formula & space group & case & theory & remark & result & observed \\
\hline
α-CdSO4 & Pmn21 & - & GGA-PBEsol & - & lattice constant a 6.544 Å; lattice constant b 4.726 Å; lattice constant c 4.759 Å; density 4.705 g/cm³; mean distance to the nearest neighbour 1.611 Å & a = 6.558, b = 4.698, c = 4.719 Å (diffraction, on the paper's own axes), density = 4.691 g/cm³ (293 K) \\
V2S2SeTe & P3m1 & - & r2SCAN+rVV10 & - & density of states within about 0.2 eV of the Fermi level 0.469 states/eV per atom; spin polarisation near the Fermi level 67.51 %; largest spin moment on one atom 1.381 μB & - \\
SrFI & #194 & - & revPBE & - & hole mass (harmonic mean over directions) 0.818 m_e; shear modulus (Hill average) 18.10 GPa; Young's modulus (Hill average) 45.88 GPa; elastic constant C11 70.58 GPa; elastic constant C12 32.05 GPa & - \\
CoIrNi$_{2}$CuAl$_{5}$ & #6 & - & GGA-PBEsol & - & formation energy -0.63 eV/atom & - \\
wurtzite SiGe & P63mc & - & r²SCAN & - & calculated band gap 0.67 eV & Si0.5Ge0.5 (alloy, amorphous): optical gap = 1.45 eV (film, hydrogenated a-Si,Ge:H, about 50 at.% Ge, glow discharge, Tauc plot) \\
HfZrSe4 & P-4m2 & - & GGA-PBE & - & lowest optical phonon at the zone centre (negative if imaginary) -47.26 cm⁻¹ & - \\
CaLi5 & P6/mmm & - & SevenNet-0 (machine-learned potential) & - & formation energy 0.02 eV/atom & - \\
hafnium germanate & #30 & - & GGA-PBE & - & static dielectric constant 23.1 & - \\
2H-molybdenum ditelluride & - & at 0.5 GPa & GGA-PBEsol & - & hole mass (harmonic mean over directions) 1.482 m_e & - \\
1T-titanium diselenide & - & - & PBE+D3(BJ) & - & resistivity times mean free path, ρλ (in the basal plane) 25.15 10⁻¹⁶ Ω m²; resistivity times mean free path, ρλ (along c) 50.65 10⁻¹⁶ Ω m² & - \\
Co$_{2}$Ni$_{2}$Al$_{3}$ & #166 & - & GGA-PBEsol & doubtful & shortest distance from Co to its first shell of neighbours 2.452 Å & - \\
NbMoTe$_{4}$ & - & isolated sheet, +2% biaxial strain in its plane & GGA-PBEsol & - & mean distance to the nearest neighbour 2.731 Å; height between the outermost atoms 3.749 Å; shortest distance from Nb to its first shell of neighbours 2.772 Å; longest distance from Nb to its first shell of neighbours 2.796 Å & - \\
GdZnTl & P63/mmc & -0.8% biaxial strain in the (0001) plane & GGA-PBEsol & - & volume 22.4 Å³/atom & - \\
SnGe & #186 & +2.4% uniaxial strain along [0001], other dimensions held & MACE-MPA-0 (machine-learned potential) & without LO-TO splitting & highest zone-center phonon frequency 186 cm-1 & - \\
ZrTaC$_{2}$ & #123 & +6.75% shear strain between [001] and [110] & PET-OMAD-S (machine-learned potential) & - & lowest optical phonon at the zone centre (negative if imaginary) 174.6 cm⁻¹ & - \\
InAlN$_{2}$ & #26 & +2.4% biaxial strain in the (001) plane & HSE06@PBE & - & calculated smallest direct gap 2.230 eV & Al0.5In0.5N (alloy, wurtzite, P63mc): optical gap = 2.56 eV (film, sputtered on sapphire, degenerate n-type 10^20-10^21 cm-3, Burstein-Moss shifted) \\